Simulation summary

compound	symmetry	system	expt.	theory	result
intermetallic Sr₂IrCd	Cm, #8	biaxially strained by +0.75% in the (001) plane	-	HSE	DOS within ~0.2 eV of E_F 0.635 states/eV per atom; average Fermi velocity 4.387 10⁵ m/s; E_strain 1.152 meV per atom; mean in-plane normal stress in the tension-positive convention 0.757 GPa
intermetallic AgPt₂Ga	I4/mmm, #139	lattice parameters set to MgPt₂Ga values	-	GGA-PBEsol	DOS within ~0.2 eV of E_F 0.258 states/eV per atom; average Fermi velocity 9.744 10⁵ m/s; directionally averaged bare plasma frequency 7.015 eV; ħω_p,ab 6.205 eV; bare c-axis plasma frequency ω_p,c 8.403 eV; directionally averaged resistivity–mean free path product 10.67 10⁻¹⁶ Ω m²
NaBaTi₂O₆ (sodium barium titanium oxide)	P4/mmm, #123	-	-	BEEF-vdW	DOS within ~0.2 eV of E_F 0.524 states/eV per atom
Zr4GaSi	I422	-	-	GGA-PBEsol	DOS within ~0.2 eV of E_F 0.753 states/eV per atom; Voigt–Reuss–Hill shear modulus 78.01 GPa; modulus of elasticity (Hill average) 193.5 GPa; C11 197.8 GPa; C12 84.31 GPa; C13 82.30 GPa
intermetallic Zr₂CoNi	P2₁/m, #11	biaxially strained by +0.5% in the (001) plane	-	r²SCAN	DOS within ~0.2 eV of E_F 0.816 states/eV per atom; E_strain 0.387 meV per atom; mean in-plane normal stress in the tension-positive convention 0.730 GPa
LaGa₂Ge₂ (lanthanum gallium germanide)	P3̄m1, #164	-	-	LDA	DOS within ~0.2 eV of E_F 0.385 states/eV per atom
body-centered tetragonal indium	-	-	plasma energy 10.9 eV (unrestricted Drude plus two-Lorentz fit)	BEEF-vdW	DOS within ~0.2 eV of E_F 0.412 states/eV per atom; average Fermi velocity 16.01 10⁵ m/s; directionally averaged bare plasma frequency 10.54 eV; ħω_p,ab 10.51 eV; bare c-axis plasma frequency ω_p,c 10.62 eV; directionally averaged resistivity–mean free path product 7.202 10⁻¹⁶ Ω m²
ZrPd2P2	P-3m1	-	-	AM05	DOS within ~0.2 eV of E_F 0.625 states/eV per atom
Zr₄AlSiN₂	P6̄m2, #187	-	-	rev-vdW-DF2	DOS within ~0.2 eV of E_F 0.405 states/eV per atom
intermetallic Ba₂Al	I4/mmm, #139	-	-	r²SCAN	DOS within ~0.2 eV of E_F 0.736 states/eV per atom; average Fermi velocity 4.795 10⁵ m/s
Nb₂ZnC (niobium zinc carbide)	P6₃/mmc, #194	biaxially strained by -1% in the (101̄0) plane	-	HSE	DOS within ~0.2 eV of E_F 0.233 states/eV per atom; E_strain 2.523 meV per atom; mean in-plane normal stress in the tension-positive convention -2.943 GPa
TaRh2B4	Immm	-0.75% uniaxial strain along [001]	-	GGA-PBEsol	DOS within ~0.2 eV of E_F 0.217 states/eV per atom; E_strain 0.775 meV per atom; uniaxial stress (tension positive) -3.559 GPa
Pt₃Si₂ (platinum silicide)	R3̄m, #166	-	-	optPBE-vdW	DOS within ~0.2 eV of E_F 0.559 states/eV per atom
palladium (Pd)	-	uniaxially strained by +1.6% along [111], zero transverse strain	unstrained Pd (Fm-3m): plasma energy 5.67 eV (from infrared Drude fit, optical), plasma energy 6.5 eV (crystalline, Drude range up to 0.16 eV, damping 0.16 eV, optical), plasma energy 5.46 eV (Drude fit by eye to infrared optical constants)	r2SCAN-L	DOS within ~0.2 eV of E_F 2.338 states/eV per atom; average Fermi velocity 2.699 10⁵ m/s; directionally averaged bare plasma frequency 6.910 eV; ħω_p,ab 7.007 eV; bare c-axis plasma frequency ω_p,c 6.713 eV; directionally averaged resistivity–mean free path product 4.572 10⁻¹⁶ Ω m²
intermetallic Ba₅In	P4/mmm, #123	-	-	TASK	DOS within ~0.2 eV of E_F 1.111 states/eV per atom
Al₄NPAs₂	P4̄2m, #111	-	-	GGA-PBEsol	DOS within ~0.2 eV of E_F 0.039 states/eV per atom
ScAuGe (scandium gold germanide)	P6₃mc, #186	uniaxially strained by +1% along [112̄0], zero transverse strain	-	HSE	DOS within ~0.2 eV of E_F 0.206 states/eV per atom; E_strain 1.168 meV per atom; uniaxial stress (tension positive) 2.010 GPa
Nb₄RuAlC₂ (niobium ruthenium aluminum carbide)	P6̄m2, #187	-	-	r²SCAN	DOS within ~0.2 eV of E_F 0.456 states/eV per atom
MnFeB₂ (manganese iron boride)	Amm2, #38	+4.5% (001) biaxial strain, out-of-plane dimension fixed	-	AM05	DOS within ~0.2 eV of E_F 0.583 states/eV per atom; average Fermi velocity 2.757 10⁵ m/s; spin polarisation of the electronic states near the Fermi level -39.54 %; highest spin magnetic moment among all atomic sites 1.793 Bohr magnetons; E_strain 61.68 meV per atom; mean in-plane normal stress in the tension-positive convention 25.32 GPa
CaLaS₂ (calcium lanthanum sulfide)	R3̄m, #166	lattice parameters set to CaYS₂ values	-	r²SCAN	DOS within ~0.2 eV of E_F 0.344 states/eV per atom; average Fermi velocity 6.229 10⁵ m/s; directionally averaged bare plasma frequency 4.419 eV; ħω_p,ab 4.655 eV; bare c-axis plasma frequency ω_p,c 3.903 eV; directionally averaged resistivity–mean free path product 17.61 10⁻¹⁶ Ω m²
Ti4ZrCu	P4/mmm	-	-	rev-vdW-DF2	DOS within ~0.2 eV of E_F 1.080 states/eV per atom
intermetallic TaAu₅	C2/m, #12	biaxially strained by +3% in the (001) plane	-	HSE	DOS within ~0.2 eV of E_F 0.348 states/eV per atom; E_strain 18.63 meV per atom; mean in-plane normal stress in the tension-positive convention 5.532 GPa
BaMgYWO6	Cm	-	-	SCAN	DOS within ~0.2 eV of E_F 0.494 states/eV per atom
Sc₂S (scandium sulfide)	P4/nmm, #129	-	-	TM	DOS within ~0.2 eV of E_F 0.755 states/eV per atom